Computed values

crystal; space group; system; functional; remark; computed bandgap [eV]; experiment
Rb2YScS4; P-3m1; on the lattice of Cs2YScS4; PBEsol; -; 1.88; -
rhombohedral CdSn3SSe3; R3m, #160; on the lattice of Pb3CdSSe3; r2SCAN+SOC; doubtful: a control may not isolate what it is meant to, or may not be quite as described; 0.45; -
orthorhombic Hg2Mn5S6Se; Imm2, #44; -; HSE06; not the ground state; 1.11; -
YSc5AlN7; R3m; -; HSE06; -; 0.99; -
tetragonal AgY3; P4/mmm, #123; -; HSE06; -; 0.00; -
orthorhombic Al3PAsSb; C222, #21; -1% uniaxial strain along [010]; evGW0@r2SCAN; -; 1.58; -
rhombohedral ZnMg3O4; R-3m, #166; -0.5% uniaxial strain along [0001]; PBEsol+U; -; 3.76; -
HfMn3CuZn; R3m; -; HSE03+SOC; -; 0.00; -
tetragonal Li2ClI; I-42d, #122; +3% biaxial strain in the (001) plane, other dimensions held; evGW0@PBEsol; -; 6.69; -
CsCl-type MnNi; -; -1.6% uniaxial strain along [110]; HSEsol; -; 0.00; unstrained MnNi (L1_0, P4/mmm): band gap 0 eV (a metal, no gap)
rhombohedral AlGa3In3As7; R3m, #160; -; HISS; -; 0.97; -
tetragonal HfYSb; P4/nmm, #129; -; HSE06; -; 0.00; -
cubic SnGaNi; F-43m, #216; -; HSE06; -; 0.00; -
MgLu2N; P63/mmc; on the lattice of MgSc2N; r2SCAN; -; 0.00; -
rhombohedral WTe2; R3m, #160; -; evGW0@r2SCAN; -; 1.28; WTe2 (1T' monolayer, Pmn21): band gap 0.06 eV (monolayer, film, ARPES)
triclinic CdCu2GeSe2S2; P1, #1; -; r2SCANh; -; 1.19; -